## Si₆C₅Ge in Cm, (001) in-plane biaxial strain of +1%
PET-OMAD-S (machine-learned potential) results
average volume per atom: 11.9 Å^3/atom

## InScO₃ in C2/m, under 10 GPa
PBEsol results
average volume per atom: 11.9 Å^3/atom

## Ge₇Si in P3m1
GFN1-xTB (tight binding) results
average volume per atom: 24.0 Å^3/atom

## Mg2SSe in P3m1
PBEsol results
average volume per atom: 24.8 Å^3/atom

## vacancy-ordered double perovskite cesium hexaiodoplatinate(IV), (111) in-plane biaxial strain of +1.6%
r2SCAN+rVV10 results
average volume per atom: 41.6 Å^3/atom
measured: unstrained Cs2PtI6 (Fm-3m): volume 40.73 Å³/atom (diffraction)

## InGaS₂ in P-3m1
PET-OMAD-S+D3(BJ) (machine-learned potential) results
average volume per atom: 22.4 Å^3/atom

## HgZn₃Te₄ in Amm2, uniaxial strain ∥ [010]: -2%
PET-MAD-S 1.6 (machine-learned potential) results
average volume per atom: 29.9 Å^3/atom

## BaCo₂As₂ in I4/mmm, (001) in-plane biaxial strain of +1.5%
MACE-MPA-0 (machine-learned potential) results
average volume per atom: 20.3 Å^3/atom

## CaZnO₂ in P3m1, under 0.5 GPa
CHGNet 0.3.0 (machine-learned potential) results
average volume per atom: 15.1 Å^3/atom

## Si7C4Ge3 in Cm, +3% uniaxial strain along [001]
PBE results
average volume per atom: 14.6 Å^3/atom

## platinum in Fm-3m
PBE results
average volume per atom: 15.6 Å^3/atom
measured: volume 15.08 Å³/atom (diffraction)

## InS in P-6m2
PET-OMat-S+D3(BJ) (machine-learned potential) results
average volume per atom: 26.2 Å^3/atom
measured: InS (Pnnm): volume 23.29 Å³/atom (diffraction)

## stannite copper manganese tin sulfide in I-42m, (100) in-plane biaxial strain of +1.5%
PET-OMat-S (machine-learned potential) results
average volume per atom: 20.8 Å^3/atom

## In₅AlP₆ in Immm
PET-OMat-S (machine-learned potential) results
average volume per atom: 21.2 Å^3/atom

## YZnIn in Imma, uniaxial strain ∥ [010]: -1.5%
CHGNet 0.3.0 (machine-learned potential) results
average volume per atom: 22.4 Å^3/atom

## nickelous oxide in R-3m
SevenNet-0 (machine-learned potential) results
average volume per atom: 9.4 Å^3/atom
measured: NiO (Fm-3m): volume 9.11 Å³/atom (diffraction)

## B1 indium(II) selenide, under 1 GPa
SevenNet-0 (machine-learned potential) results
average volume per atom: 25.6 Å^3/atom

## BaAl2HfO6 in R32
r2SCAN+rVV10 results
average volume per atom: 10.7 Å^3/atom

## Zn₃SeTe₂ in I-4m2, uniaxial strain ∥ [001]: +1.2%
Stillinger-Weber (force field) results
average volume per atom: 26.6 Å^3/atom

## La₅Cr₃P in P6₃/mcm
PBE results
average volume per atom: 29.1 Å^3/atom

## SnGeTe₂ in Pmn2₁, under 3 GPa
rev-vdW-DF2 results
average volume per atom: 27.5 Å^3/atom

## Al₂AsP in P3m1
PBEsol results
average volume per atom: 21.7 Å^3/atom

## TiTaSe₂Te₂ in Pm
MACE-MPA-0 (machine-learned potential) results
average volume per atom: 27.6 Å^3/atom

## In in Pm-3m
SCAN results
average volume per atom: 27.6 Å^3/atom
measured: In (I4/mmm): volume 25.49 Å³/atom (diffraction)

## cerium monotelluride in Fm-3m, (001) in-plane biaxial strain of +1.5%
CHGNet 0.3.0 (machine-learned potential) results
average volume per atom: 32.9 Å^3/atom
measured: unstrained CeTe (Fm-3m): volume 31.95 Å³/atom (diffraction)

## SrPbAsBr in Pmm2
PBEsol+D3(BJ) results
average volume per atom: 40.3 Å^3/atom

## Ga₃Al₂Sb₂As₃ in Imm2
PBE results
average volume per atom: 26.1 Å^3/atom

## SrSnBr₄ in P4/nmm, under 3 GPa
optB88-vdW results
average volume per atom: 27.9 Å^3/atom

## InGa3Se4 in Cm
PET-OMAD-S+D3(BJ) (machine-learned potential) results
average volume per atom: 24.0 Å^3/atom

## MoNbSe₄ in P-6m2, (0001) in-plane biaxial strain of -1.6%
PBE+D3(BJ) results
average volume per atom: 19.9 Å^3/atom

## δ3-molybdenum mononitride
PET-OMAD-S (machine-learned potential) results
average volume per atom: 9.8 Å^3/atom
measured: volume 10.01 Å³/atom (diffraction)

## CaCu5-type LaCo₅
PBEsol results
average volume per atom: 13.8 Å^3/atom
measured: volume 14.96 Å³/atom (diffraction)